- Rb2CrF6 (space group Fm-3m), +1% biaxial strain in the (001) plane: PBE spin polarisation in the vicinity of the Fermi level 100 %, largest atomic spin magnetic moment 1.877 μ_B, elastic strain energy 0.400 meV per atom, mean in-plane stress σ∥ (positive = tensile) 0.316 GPa
- ordered SnS0.25Se1.75 (space group Pm): HSE06@PBE calculated lowest direct band-gap energy E_dir 1.361 eV
- Zr4Co7Ge6 (space group Im-3m), +1% uniaxial strain along [001]: r2SCAN V/N 14 Å^3/atom
- Ti2GeO6 (space group C2): vdW-DF2 Debye temperature derived from elastic moduli 274.9 K
- AuFeOSe (space group Cmme): LDA (remark: doubtful: it includes the strain energy of another functional's geometry) formation energy -0.3 eV per atom
- Ti2Ga (space group P63/mmc): PET-OMat-S (machine-learned potential) V/N 16 Å^3/atom; vs observed: volume 16.15 Å³/atom (diffraction)
- Ge: SevenNet-0 (machine-learned potential) empirically predicted hardness HV 1.736 GPa, polycrystalline longitudinal elastic wave velocity vl 3.396 km s⁻¹, polycrystalline shear wave velocity 1.505 km s⁻¹, Debye temperature derived from elastic moduli 175.9 K; vs observed: microindentation hardness 7.644 GPa, longitudinal speed of sound 5.18 km/s (293 K), transverse speed of sound 3.26 km/s, Debye temperature 370 K (diamond, 0 K)
- FeCrO4, 2D sheet: PBEsol N(E) within ~0.2 eV of EF 1.075 states/eV per atom, spin polarisation in the vicinity of the Fermi level -21.57 %, largest atomic spin magnetic moment 1.944 μ_B
- WNbAl10 (space group P312): SevenNet-l3i5 (machine-learned potential) wavenumber of the lowest-lying optical phonon at the Brillouin zone centre (negative if imaginary) 85.64 cm⁻¹
- Cu2ZnZrS4 (space group I-42m): PET-OMAD-S (machine-learned potential) formation energy -0.8 eV per atom
- GeSn3S5Se3 (space group Pm): optB88-vdW harmonic mean of the directional hole effective masses 0.665 m0
- TiAsCl (space group P3m1): LDA wavenumber of the lowest-lying optical phonon at the Brillouin zone centre (negative if imaginary) 157.0 cm⁻¹
- AgLiH2O2 (space group Pm): PBEsol shortest Li nearest-neighbour distance 1.873 Å, longest Li–neighbour distance in the first coordination sphere 1.894 Å
- In6GaP2As5 (space group R3m): PET-MAD-S 1.6 (machine-learned potential) wavenumber of the lowest-lying optical phonon at the Brillouin zone centre (negative if imaginary) 26.13 cm⁻¹
- spinel CoCr2O4, -1.6% biaxial strain in the (001) plane: PBEsol net spin moment 1.3 μB/atom; vs observed: unstrained CoCr2O4 (normal cubic spinel, Fd-3m): saturation moment per atom 0.01143 μB (single crystal, magnetometry)
- Au2InAs (space group Pmn21): LDA N(E) within ~0.2 eV of EF 0.354 states/eV per atom
- MgGa2As2 (space group Cmmm), on the lattice of CdGa2As2: LDA (remark: doubtful) N(E) within ~0.2 eV of EF 0.375 states/eV per atom
- ordered Ge0.75Sn0.25 (space group P-4m2), +2% biaxial strain in the (100) plane, other dimensions held: PBE N(E) within ~0.2 eV of EF 0.084 states/eV per atom, elastic strain energy 7.601 meV per atom, mean in-plane stress σ∥ (positive = tensile) 2.270 GPa
- Cs2ThF6 (space group P-62m): r2SCAN (remark: without LO-TO splitting) top zone-centre optical mode 441 cm⁻¹
- MoPd2NiGe2 (space group P-4m2): PBE formation energy -0.1 eV per atom
- TaCrC2 (space group P4/mmm), on the lattice of TaMoC2: r2SCAN N(E) within ~0.2 eV of EF 0.199 states/eV per atom, average Fermi velocity 6.226 10⁵ m/s, spin polarisation in the vicinity of the Fermi level 17.93 %, largest atomic spin magnetic moment 2.365 μ_B
- ScTaIn2As2 (space group F222): PBE+SOC N(E) within ~0.2 eV of EF 0.467 states/eV per atom
- AlVC2 (space group P3m1): PBE length of lattice vector a 3.379 Å, cell length c 9.224 Å, mass per unit volume 3.711 g cm⁻³, nearest-neighbor distance averaged over all atoms 1.939 Å, shortest Al nearest-neighbour distance 1.959 Å, longest Al–neighbour distance in the first coordination sphere 2.151 Å
- LaY3Al8 (space group C2/m): PET-OMat-S (machine-learned potential) isotropic shear modulus μ (Hill approximation) 55.43 GPa, E_VRH 132.1 GPa, highest zone-center phonon frequency of the computed cell 367.2 cm⁻¹, energy relative to the P-4m2 ordering -3.629 meV per atom, νH 0.192, polycrystalline longitudinal elastic wave velocity vl 5.944 km s⁻¹
- PbSnTe2 (space group Pmm2): LDA V/N 31 Å^3/atom
- SrAl2Si2 (space group P-3m1), +2% uniaxial strain along [0001], other dimensions held: CHGNet 0.3.0 (machine-learned potential) (remark: without LO-TO splitting) top zone-centre optical mode 203 cm⁻¹
- NbMoRuCo (space group Pmmm): PBEsol polycrystalline shear wave velocity 2.826 km s⁻¹, Debye temperature derived from elastic moduli 393.3 K
- Hf2ZrS6 (space group R-3), +1% biaxial strain in the (0001) plane: r2SCAN calculated Eg 1.1 eV
- WTi2VO8 (space group C222): SevenNet-0 (machine-learned potential) (remark: doubtful: it relaxed to a cell whose proportions differ from the given one's by over 8%) isotropic shear modulus μ (Hill approximation) 34.05 GPa, E_VRH 95.22 GPa, νH 0.398, polycrystalline longitudinal elastic wave velocity vl 6.247 km s⁻¹, polycrystalline shear wave velocity 2.568 km s⁻¹, Debye temperature derived from elastic moduli 375.0 K
- GeSi11 (space group Cm), +1.2% biaxial strain in the (001) plane: GFN1-xTB (tight binding) conduction-band effective mass 0.38 m0
- TiCrN2 (space group P4/mmm), -2.4% biaxial strain in the (110) plane: LDA net spin moment 0.5 μB/atom
- Sr2RuNbO6 (space group P4/mmm): r2SCAN N(E) within ~0.2 eV of EF 0.189 states/eV per atom, spin polarisation in the vicinity of the Fermi level -78.41 %, largest atomic spin magnetic moment 0.925 μ_B